Within MACE-MPA-0 (machine-learned potential), TiPtZnIn (F-43m) (on the lattice of TiNiZnIn) is found to have a lowest zone-center optical phonon frequency (negative if imaginary) of 123.2 cm⁻¹. Within r²SCAN, LiKO (F-43m) is found to have a lowest zone-center optical phonon frequency (negative if imaginary) of 150.6 cm⁻¹. AlGa₃AsSb₃ (Pmm2) was studied in r²SCAN, where its me* equals 0.13 m0. Within r²SCAN, Ge2C (I-4m2) is found to have a volume of 15.1 A^3/atom. Within r2SCAN+D4, In₂MgSeS₃ (P1) (+3.6% strain applied along the [100] axis) is found to have a static dielectric constant ε0 of 8.2. ZnCu₃V₂ (P4/mmm) was studied in GGA-PBEsol, where its second-order elastic constant C33 equals 228.7 GPa, its second-order elastic constant C44 equals 114.1 GPa, its ħω_p (directional average) equals 5.772 eV, its ħω_p,ab equals 6.511 eV, its Drude plasma frequency for light polarized along c equals 3.897 eV and its ρ × λ (directional average) equals 6.861 10⁻¹⁶ Ω m². ordered Hf₀.₅Ti₀.₅B₂ (Immm) was studied in GGA-PBEsol (remark: without LO-TO splitting), where its highest-frequency Γ mode without LO–TO splitting equals 867 cm⁻¹. Ga₃ScZn₂O₈ (R-3m) was studied in GGA-PBEsol, where its computed bandgap energy equals 2.56 eV. Within PET-OMAD-S (machine-learned potential), K₂Sb₂STe₂Se (P1) (remark: without LO-TO splitting) is found to have a highest-frequency Γ mode without LO–TO splitting of 314 cm⁻¹. Mg3PtGa3Ge2 (P-62m) was studied in GGA-PBEsol, where its bulk modulus B equals 80 GPa. Within GGA-PBEsol, Ga2AlAs3 (C2221) is found to have a bulk modulus B of 70 GPa. Within r²SCAN, L12 Pt₃Ni (Pm-3m) is found to have a D(E) averaged from about 0.2 eV below to about 0.2 eV above EF of 1.328 states/eV per atom, a mean carrier speed at the Fermi energy of 3.452 10⁵ m/s, a spin polarization ratio near the Fermi energy of -40.92 % and a largest local magnetic moment (spin contribution) of 1.057 Bohr magnetons. Within r²SCAN, Rh2O3(II)-type In₂O₃ (-1.5% (010) biaxial strain) is found to have a lowest zone-center optical phonon frequency (negative if imaginary) of 97.48 cm⁻¹. Within PET-OMAD-S (machine-learned potential), α-cristobalite GeO₂ is found to have a bulk modulus B of 19 GPa. As measured, GeO2 (amorphous) has a bulk modulus of 23.9 GPa. ordered Ag₂Te₀.₅Se₂.₅ (I4/m) was studied in WC, where its D(E) averaged from about 0.2 eV below to about 0.2 eV above EF equals 0.447 states/eV per atom. Within r²SCAN, In₆P₅Sb (P3m1) is found to have a computed bandgap energy of 0.00 eV. When In6P5Sb (alloy, F-43m) is measured, the band gap is 1.03 eV (film, 10 K, fit to optical absorption spectrum). YLu2F3Br6 (C2/m) (-1% uniaxial strain along [001]) was studied in CAM-B3LYP+SOC, where its computed lowest direct bandgap equals 8.096 eV. rhombohedral NbKO₃ (R3m) (+2% (11-20) biaxial strain) was studied in PET-OMat-S (machine-learned potential), where its energy relative to the unstrained structure equals 6.203 meV/atom and its half-trace of the in-plane stress tensor (compression negative) equals 3.449 GPa. Within HSE, NaBa4AgC2O10 (I-42m) (at 12 GPa) is found to have a computed bandgap energy of 3.87 eV. Ni₃Sb (I4/mmm) was studied in HSE, where its second-order elastic constant C13 equals 183.0 GPa, its second-order elastic constant C33 equals 207.6 GPa, its second-order elastic constant C44 equals 87.39 GPa, its VRH Poisson's ratio equals 0.394, its polycrystalline longitudinal sound velocity equals 4.961 km/s and its isotropic aggregate VS equals 2.079 km/s. In2SbSe (P4/mmm) was studied in LDA, where its volume equals 25.2 A^3/atom. Cs₂TeCl₄I₂ (I4/mmm) was studied in r²SCAN (remark: without LO-TO splitting), where its highest-frequency Γ mode without LO–TO splitting equals 260 cm⁻¹. Mg3Sc2Ru (P4/mmm) was studied in MACE-MPA-0 (machine-learned potential), where its volume equals 21.3 A^3/atom. SrLiAs (P-6m2) was studied in PBEsol+D3, where its me* equals 0.79 m0. In₂BAs₂Sb (Imm2) was studied in r²SCAN (remark: without LO-TO splitting), where its highest-frequency Γ mode without LO–TO splitting equals 581 cm⁻¹. Within GGA-PBEsol, PbBaGe₂O₆ (Fm-3m) is found to have an E_f of -1.82 eV/atom. Au₂AgPd₆Lu₃ (C2/m) was studied in r²SCAN, where its E_f equals -0.87 eV/atom. Within r2SCAN+rVV10, GaCu₂PSe₄ (I-42m) is found to have an E_f of -0.17 eV/atom. rock salt SrO (Fm-3m) was studied in DD-PBE0, where its computed lowest direct bandgap equals 5.677 eV. In the lab, it shows a smallest direct gap of 5.79 eV (NaCl structure, 2 K, at X). BaMgGa2Al (I-4m2) was studied in PET-MAD-S 1.6 (machine-learned potential), where its E_f equals -0.43 eV/atom. Na2HgSiS2Se2 (C2) was studied in PET-OMAD-S+D3(BJ) (machine-learned potential), where its bulk modulus B equals 39 GPa. Fe₄MnSc (F-43m) was studied in r²SCAN, where its E_f equals -0.03 eV/atom.